When trigonal Ba3HfO9SnTi (P3m1, #156) is calculated with PBEsol, the volume per atom is 13.6 Å³/atom. When orthorhombic Ni2P2Sm (Fmmm, #69) (+1% biaxial strain in the (001) plane) is calculated with SevenNet-l3i5 (machine-learned potential), the volume per atom is 14.7 Å³/atom. When HRhS2 (Pmn21) (+2% biaxial strain in the (010) plane) is calculated with rVV10, the volume per atom is 16.5 Å³/atom. We ran CHGNet 0.3.0 (machine-learned potential) on trigonal OTi6 (P-31m, #162) (+1% uniaxial strain along [11-20]) and found that its volume per atom is 15.5 Å³/atom. As measured, unstrained OTi6 (P-31m) has a volume of 15.43 Å³/atom (diffraction).